According to GGA-PBE, Zn₂SSe (P-4m2) (+0.8% biaxial strain in the (110) plane) has a lattice constant a of 3.946 Å, a lattice constant c of 5.626 Å, a density of 4.584 g/cm³, a mean distance to the nearest neighbour of 2.403 Å, a shortest distance from Zn to its first shell of neighbours of 2.382 Å and a longest distance from Zn to its first shell of neighbours of 2.466 Å.

According to r²SCAN+rVV10, NbW₂MoS₈ (P-6m2) has a lattice constant a of 3.211 Å, a lattice constant c of 24.76 Å, a density of 6.104 g/cm³ and a mean distance to the nearest neighbour of 2.422 Å.

According to GGA-PBE, CrMoN₂ (P-3m1) (at 4 GPa) (remark: doubtful) has a lattice constant a of 2.783 Å, a lattice constant c of 5.383 Å, a density of 8.093 g/cm³, a mean distance to the nearest neighbour of 2.065 Å, a shortest distance from N to its first shell of neighbours of 2.033 Å and a longest distance from N to its first shell of neighbours of 2.161 Å.

According to PBE+D3(BJ), TiPt2Se6 (P-3m1) has a lattice constant a of 3.688 Å, a lattice constant c of 15.66 Å, a density of 8.210 g/cm³, a mean distance to the nearest neighbour of 2.534 Å, a shortest distance from Ti to its first shell of neighbours of 2.589 Å and a longest distance from Ti to its first shell of neighbours of 2.589 Å.

According to GGA-PBE, MoRe3S4Te4 (R3m) (+3% biaxial strain in the (0001) plane) has a lattice constant a of 7.386 Å, a lattice constant c of 17.50 Å, a density of 7.794 g/cm³, a mean distance to the nearest neighbour of 2.523 Å, a shortest distance from S to its first shell of neighbours of 2.350 Å and a longest distance from S to its first shell of neighbours of 2.361 Å.

According to GGA-PBEsol, Si₃Sb₄ (P6₃/m) has a lattice constant a of 10.82 Å, a lattice constant c of 4.336 Å, a density of 4.311 g/cm³, a mean distance to the nearest neighbour of 2.624 Å, a shortest distance from Si to its first shell of neighbours of 2.606 Å and a longest distance from Si to its first shell of neighbours of 2.654 Å.

At the PBE+D3(BJ) level, Mo₂SSe₂Te (P3m1) (+0.5% biaxial strain in the (0001) plane) shows a lattice constant a of 3.315 Å, a lattice constant c of 12.76 Å, a density of 6.967 g/cm³, a mean distance to the nearest neighbour of 2.525 Å, a shortest distance from Te to its first shell of neighbours of 2.710 Å and a longest distance from Te to its first shell of neighbours of 2.710 Å.

Experimentally, unstrained Sr2CrReO6 (Fm-3m) has a = 7.815 Å (powder, X-ray diffraction). According to GGA-PBE, cubic double perovskite Sr₂CrReO₆ (+1.5% biaxial strain in the (111) plane) (remark: doubtful) has a lattice constant a of 7.919 Å, a density of 6.818 g/cm³, a mean distance to the nearest neighbour of 2.138 Å, a shortest distance from O to its first shell of neighbours of 1.979 Å, a longest distance from O to its first shell of neighbours of 1.980 Å and a strain normal to the (111) plane of -1.181 %.

At the r²SCAN level, PbZnSnSe₄ (I-4) (-2% uniaxial strain along [001]) shows a lattice constant a of 5.711 Å, a lattice constant c of 13.38 Å, a density of 5.380 g/cm³, a mean distance to the nearest neighbour of 2.566 Å, a shortest distance from Zn to its first shell of neighbours of 2.492 Å and a longest distance from Zn to its first shell of neighbours of 2.492 Å.

According to PBE+U, Be₇EuAu₃ (R-3c) has a lattice constant a of 7.298 Å and a lattice constant c of 20.80 Å.

According to GGA-PBEsol, AgLiZnS₂ (I-4m2) has a lattice constant a of 3.722 Å, a lattice constant c of 12.15 Å, a density of 4.822 g/cm³ and a mean distance to the nearest neighbour of 2.498 Å.

According to r²SCAN, NaAuC₂N₂ (R-3) (+0.5% biaxial strain in the (0001) plane) has a lattice constant a of 6.508 Å, a lattice constant c of 25.50 Å, a density of 4.345 g/cm³, a mean distance to the nearest neighbour of 1.525 Å, a shortest distance from C to its first shell of neighbours of 1.168 Å and a longest distance from C to its first shell of neighbours of 1.168 Å.

Experiment gives Ca4GeN4 (P21/c) a = 9.282, b = 6.043, c = 11.161 Å (on the paper's own axes). At the r²SCAN level, Ca4GeN4 (P21/c) (-1.5% biaxial strain in the (010) plane) shows a lattice constant a of 9.094 Å, a lattice constant b of 6.074 Å, a lattice constant c of 10.94 Å, a density of 3.544 g/cm³, a mean distance to the nearest neighbour of 2.104 Å and a shortest distance from N to its first shell of neighbours of 1.875 Å.

According to rev-vdW-DF2, MgSnO2 (Pm) has a lattice constant a of 5.444 Å, a lattice constant b of 3.312 Å, a lattice constant c of 7.057 Å, a density of 4.569 g/cm³, a mean distance to the nearest neighbour of 1.998 Å and a β of the conventional cell of 91.21 °.

According to PBE+D3(BJ), Pt3Ni2Ge2Si3 (Cmmm) (at 8 GPa) has a lattice constant a of 3.929 Å, a lattice constant b of 26.30 Å, a lattice constant c of 2.671 Å, a density of 11.22 g/cm³, a mean distance to the nearest neighbour of 2.403 Å and a shortest distance from Si to its first shell of neighbours of 2.333 Å.

According to GGA-PBE, TiMoN (I41md) has a lattice constant a of 4.229 Å, a lattice constant c of 8.187 Å, a density of 7.159 g/cm³, a mean distance to the nearest neighbour of 2.056 Å, a shortest distance from Ti to its first shell of neighbours of 2.047 Å and a longest distance from Ti to its first shell of neighbours of 2.115 Å.

At the GGA-PBEsol level, Pd₂RuNiGe₂ (P-6m2) shows a lattice constant a of 4.175 Å, a lattice constant c of 5.431 Å, a density of 10.49 g/cm³, a mean distance to the nearest neighbour of 2.488 Å, a shortest distance from Ni to its first shell of neighbours of 2.410 Å and a longest distance from Ni to its first shell of neighbours of 2.749 Å.

At the GGA-PBEsol level, Co3NiSi8 (Cmmm) shows a lattice constant a of 7.539 Å, a lattice constant b of 10.64 Å, a lattice constant c of 3.758 Å, a density of 5.068 g/cm³, a mean distance to the nearest neighbour of 2.294 Å and a shortest distance from Co to its first shell of neighbours of 2.289 Å.

At the rev-vdW-DF2 level, WReS4 (P-6m2) (at 4 GPa) shows a lattice constant a of 3.122 Å, a lattice constant c of 11.80 Å, a density of 8.305 g/cm³, a mean distance to the nearest neighbour of 2.402 Å, a shortest distance from Re to its first shell of neighbours of 2.401 Å and a longest distance from Re to its first shell of neighbours of 2.401 Å.

According to GGA-PBEsol, HfZrO₄ (Cmmm) (-2% biaxial strain in the (001) plane) has a lattice constant a of 6.691 Å, a lattice constant b of 6.705 Å, a lattice constant c of 3.265 Å, a density of 7.566 g/cm³, a mean distance to the nearest neighbour of 2.052 Å and a shortest distance from O to its first shell of neighbours of 2.040 Å.

According to GGA-PBEsol, In₃Al₃N₂As₄ (P3m1) (at 0.5 GPa) has a lattice constant a of 3.846 Å, a lattice constant c of 19.41 Å, a density of 5.032 g/cm³, a mean distance to the nearest neighbour of 2.281 Å, a shortest distance from Al to its first shell of neighbours of 1.879 Å and a longest distance from Al to its first shell of neighbours of 2.455 Å.

At the r²SCAN+rVV10 level, a nanosheet of Ge₂SeTe (+2% uniaxial strain in its plane, at right angles to a shortest lattice vector) shows a lattice constant a of 4.002 Å, a lattice constant b of 4.438 Å, a mean distance to the nearest neighbour of 2.612 Å, a height between the outermost atoms of 8.756 Å, a shortest distance from Te to its first shell of neighbours of 2.763 Å and a longest distance from Te to its first shell of neighbours of 3.504 Å.

According to GGA-PBEsol, InGaPAs (R3m) (+0.75% uniaxial strain along [0001]) has a lattice constant a of 4.062 Å, a lattice constant c of 20.27 Å, a density of 4.995 g/cm³, a mean distance to the nearest neighbour of 2.476 Å, a shortest distance from Ga to its first shell of neighbours of 2.451 Å and a longest distance from Ga to its first shell of neighbours of 2.451 Å.

According to r²SCAN, Sc₃Y₂Al₃N₈ (Cm) (-1.6% biaxial strain in the (010) plane) has a lattice constant a of 9.776 Å, a lattice constant b of 4.584 Å, a lattice constant c of 9.204 Å, a density of 4.672 g/cm³, a mean distance to the nearest neighbour of 2.046 Å and a shortest distance from N to its first shell of neighbours of 1.904 Å.

At the GGA-PBE level, InAlN₂ (R3m) (-1.6% uniaxial strain along [0001]) shows a lattice constant a of 3.345 Å, a lattice constant c of 32.60 Å, a density of 5.356 g/cm³, a mean distance to the nearest neighbour of 1.978 Å, a shortest distance from Al to its first shell of neighbours of 1.857 Å and a longest distance from Al to its first shell of neighbours of 2.011 Å.

According to GGA-PBEsol, Ti₃Zn (Pmm2) has a lattice constant a of 2.777 Å, a lattice constant b of 4.656 Å, a lattice constant c of 4.887 Å, a density of 5.493 g/cm³ and a mean distance to the nearest neighbour of 2.765 Å.

In the lab, unstrained Ta2O5 (phase not stated) shows a density of 8.2 g/cm³ (given as specific gravity). At the GGA-PBE level, Ta2O5 (Pmm2) (-1% uniaxial strain along [100]) shows a lattice constant a of 3.827 Å, a lattice constant b of 7.408 Å, a lattice constant c of 6.249 Å, a density of 8.283 g/cm³, a mean distance to the nearest neighbour of 1.940 Å and a shortest distance from O to its first shell of neighbours of 1.926 Å.

According to GGA-PBEsol, SnSi2Ge3 (Cm) has a lattice constant a of 21.13 Å, a lattice constant b of 4.057 Å, a lattice constant c of 7.022 Å, a density of 4.594 g/cm³ and a mean distance to the nearest neighbour of 2.437 Å.

According to r²SCAN, ScGaAl2N4 (P4/mmm) has a lattice constant a of 3.011 Å, a lattice constant c of 8.358 Å, a density of 4.924 g/cm³ and a mean distance to the nearest neighbour of 2.039 Å.

At the GGA-PBEsol level, Co₂NiSi₆ (P-3m1) (-0.5% biaxial strain in the (0001) plane) shows a lattice constant a of 3.755 Å, a lattice constant c of 9.223 Å, a density of 5.088 g/cm³, a mean distance to the nearest neighbour of 2.282 Å, a shortest distance from Si to its first shell of neighbours of 2.265 Å and a longest distance from Si to its first shell of neighbours of 2.671 Å.

According to PBE+D3(BJ), WMoS2Se2 (P-6m2) (at 6 GPa) has a lattice constant a of 3.161 Å, a lattice constant c of 11.83 Å, a density of 8.139 g/cm³, a mean distance to the nearest neighbour of 2.450 Å, a shortest distance from Se to its first shell of neighbours of 2.507 Å and a longest distance from Se to its first shell of neighbours of 2.507 Å.

According to r²SCAN, WMo₂C₃ (P-6m2) (-2% uniaxial strain along [1-100]) has a lattice constant a of 2.876 Å, a lattice constant c of 8.506 Å, a density of 11.08 g/cm³, a mean distance to the nearest neighbour of 2.181 Å, a shortest distance from C to its first shell of neighbours of 2.180 Å and a longest distance from C to its first shell of neighbours of 2.199 Å.